Calculated properties

Calculations on CoW₁₅ (Pm3̄m, #221) with PET-OMat-S (machine-learned potential) yield a bulk modulus of 281 GPa.

With GLLB-SC, we obtain for BeCd3S2Se2 (P3m1) (-0.5% biaxial strain in the (11-20) plane) a mean electron mass of 0.18 m_e.

With DFT (PBEsol), we obtain for AlIn₃P₄ (P4̄3m, #215) (+2% uniaxial strain along [110]) (remark: doubtful) a mean electronic relative permittivity of 10.41 and a long-wavelength refractive index (mean over directions) of 3.227.

Calculations on InGa5As3Sb3 (Cm) (+6.75% shear strain between [100] and [010]) with DFT (PBEsol) yield an energy relative to the unstrained cell of 10.28 meV/atom and a shear stress of 1.838 GPa.

With PBE+D3(BJ), we obtain for SnPtS4 (P2/m) (+2% biaxial strain in the (100) plane) a volume of 20.2 Å³/atom.

With PET-MAD-S 1.6 (machine-learned potential), we obtain for wurtzite GaP (P63mc) an energy of formation of -0.51 eV/atom. As measured, GaP (sphalerite, F-43m) has a formation enthalpy of -24.9 kcal/mol (298 K, from cell with black phosphorus, emf).

With PBE+D3(BJ), we obtain for WZ gallium(III) arsenide a shear modulus (Hill average) of 41.73 GPa, a Young's modulus (Hill average) of 103.7 GPa and an energy relative to the zinc blende structure of 13.00 meV/atom. In experiments on GaAs (phase not stated), the shear modulus is 46.6 GPa (isotropic average). In experiments on GaAs (zincblende, F-43m), the Young's modulus is 120 GPa.

Calculations on CuLaO₄Sr (I4mm, #107) (-1.5% biaxial strain in the (001) plane) with DFT (PBEsol) yield a density of states within about 0.2 eV of the Fermi level of 0.292 states/eV per atom, an energy relative to the unstrained cell of 4.442 meV/atom and a mean in-plane stress, positive in tension of -3.249 GPa.

Calculations on GeSi (Imm2, #44) with DFT (PBE) yield a shear modulus (Hill average) of 54.98 GPa and a Young's modulus (Hill average) of 132.4 GPa.

With DFT (PBE), we obtain for Al₂GaO₆Sc (P3̄m1, #164) (on the lattice of ScInAl2O6) a lowest optical phonon at the zone centre (negative if imaginary) of 98.29 cm⁻¹, a mean electronic relative permittivity of 4.117, a long-wavelength refractive index (mean over directions) of 2.029 and a birefringence (extraordinary less ordinary index) of -0.095.

Calculations on Ca₃CdF₈ (Cmmm, #65) (-2% uniaxial strain along [001]) with DFT (PBE) yield a longest distance from Ca to its first shell of neighbours of 2.402 Å and a mean transverse strain of 0.697 %.

With MACE-MPA-0+D3(BJ) (machine-learned potential), we obtain for CsLiTaNbO6 (R3m) (remark: without LO-TO splitting) a top optical phonon of 854 cm-1.

Calculations on HfZrGe2O8 (P-4m2) with DFT (PBEsol) yield a bulk modulus of 184 GPa.

Calculations on MgSe₂Sr (R3̄m, #166) (+0.75% biaxial strain in the (0001) plane) with PBEsol+D3 yield an energy relative to the unstrained cell of 1.017 meV/atom and a mean in-plane stress, positive in tension of 0.750 GPa.

Calculations on C₂In₂La₃Zr₃ (P4̄m2, #115) with MACE-MPA-0 (machine-learned potential) yield an energy of formation of -0.32 eV/atom.

With SCAN, we obtain for zinc-blende ZnS (remark: doubtful; without LO-TO splitting) a top optical phonon of 258 cm-1. As measured, ZnS (F-43m) has a highest zone-centre phonon of 277.5 cm⁻¹ (16 K, Raman scattering).

Calculations on C15 ZrMn2 (Fd-3m) with RPBE yield a net moment of 0.54 μB/atom.

Calculations on hexagonal-diamond germanium (+1.2% biaxial strain in the (0001) plane) with LAK yield a volume of 24.8 Å³/atom. In experiments on unstrained Ge (Fd-3m), the volume is 22.64 Å³/atom (298 K, diffraction).

With HSE06 hybrid DFT, we obtain for Cd2TiSiO6 (Fm-3m) a calculated band gap of 2.09 eV.

Calculations on AlN₅Sc₄ (I4/mmm, #139) with DFT (PBE) yield a volume of 11.0 Å³/atom.

Calculations on Co₂CuFe₂Ni₇ (P4̄m2, #115) (+3.38% shear strain between [110] and [001]) with r2SCAN meta-GGA yield a density of states within about 0.4 eV of the Fermi level of 0.765 states/eV per atom, a spin polarisation near the Fermi level of -64.03 % and a largest spin moment on one atom of 3.009 μB.

With r2SCAN+SOC, we obtain for AlGaN₄Sc₂ (P4/mmm, #123) a volume of 10.3 Å³/atom.

With r2SCAN+rVV10, we obtain for BiScSe₂Te (R3m, #160) a hole mass (harmonic mean over directions) of 0.234 m_e.

With AM05, we obtain for Cd₃SeTe₃Zn (R3m, #160) a hole mass (harmonic mean over directions) of 0.177 m_e.

Calculations on Si3Ge5 (Pm) (+1% biaxial strain in the (010) plane) with Tersoff (force field) yield a volume of 21.9 Å³/atom.

With DFT (PBEsol), we obtain for rutile NiF2 (P42/mnm) (-0.8% biaxial strain in the (001) plane) a hole mass (harmonic mean over directions) of 5.601 m_e, a largest spin moment on one atom of 1.560 μB, an energy relative to the unstrained cell of 0.762 meV/atom and a mean in-plane stress, positive in tension of -1.379 GPa. As measured, unstrained NiF2 (tetragonal, P42/mnm) has an ordered moment of 2 μB (for Ni, 23 K).

With MACE-MPA-0 (machine-learned potential), we obtain for NbO₄Ti (R3̄m, #166) a lowest optical phonon at the zone centre (negative if imaginary) of 44.09 cm⁻¹.

Calculations on Ga₄N₆ScY (Cm, #8) with DFT (PBEsol) yield a calculated band gap of 2.67 eV.

With RPBE, we obtain for L12 MnZn3 (Pm-3m) (spins alternating (110) planes) (remark: doubtful: it includes the strain energy of another functional's geometry) an energy relative to the ferromagnetic start of -47.38 meV per Mn atom.

With DFT (PBEsol), we obtain for cubic caesium cadmium chloride (Pm3̄m, #221) a static permittivity of 12.2.

With PW91, we obtain for Li2GaPTe (P4/mmm) a density of states within about 0.2 eV of the Fermi level of 0.254 states/eV per atom.

With DFT (PBE), we obtain for HfMgO₈Ta₂ (P2, #3) a calculated band gap of 4.01 eV.